Calculated properties

4H-zinc sulphide by PBE → volume 20.2 Å³ per atom [measured: volume = 19.81 Å³/atom (4-layer polytype, diffraction)]
orthorhombic B2 Fe1 Ni1 (space group Pmn21, orthorhombic), (001)-plane biaxial strain: +2% by PBEsol → volume 7.9 Å³ per atom
Sn2Ge2SeTe3 (space group Pm), +1% biaxial strain in the (001) plane by rev-vdW-DF2 → volume 29.6 Å³ per atom
NbNiSi (space group F-43m), at 6 GPa by revPBE → volume 14.9 Å³ per atom
cubic Ba1 Li1 Nb1 O6 Ti1 (space group F-43m, cubic) by r2SCAN → volume 12.5 Å³ per atom
trigonal Mo1 N2 Ru1 (space group P3m1, trigonal), pressurized to 5 GPa by PBEsol → volume 9.8 Å³ per atom
LiBaF3 (space group Pm-3m) by PBE+D3 → volume 13.0 Å³ per atom
cubic perovskite BTO, uniaxially strained by -2.4% along [111] by PET-OMAD-S (machine-learned potential) → volume 12.4 Å³ per atom [measured: unstrained BaTiO3 (Pm-3m): volume = 12.86 Å³/atom (diffraction)]
rhombohedral B1 Ga1 P2 (space group R3m, rhombohedral), (0001)-plane biaxial strain: -1% by r2SCAN → volume 15.8 Å³ per atom
tetragonal ordered Sc0.5In0.5N (space group P4/mmm, tetragonal) by LDA → volume 11.7 Å³ per atom
trigonal Hg1 Pb1 S1 Se1 (space group P3m1, trigonal) by PBE → volume 32.4 Å³ per atom
tetragonal ordered Ba0.5Ca0.5F2 (space group P4/mmm, tetragonal), (001)-plane biaxial strain: +1% by LDA → volume 15.5 Å³ per atom
fergusonite yttrium niobate (space group C2/c, monoclinic), uniaxially strained by -1.6% along [100] by PBEsol → volume 12.0 Å³ per atom [measured: unstrained YNbO4 (C2/c): volume = 12.36 Å³/atom (diffraction)]
trigonal Hg1 S2 Te2 Zn3 (space group P3m1, trigonal), (0001)-plane biaxial strain: -1.5% by PBEsol → volume 24.4 Å³ per atom
pyrite-type PdS2 (space group Pa-3) by r2SCAN+rVV10 → volume 17.1 Å³ per atom [measured: PdS2 (Pbca): volume = 18.99 Å³/atom (diffraction)]
Be5Fe2Al4 (space group C2/m), +2.4% biaxial strain in the (001) plane by PET-OMat-S (machine-learned potential) → volume 11.7 Å³ per atom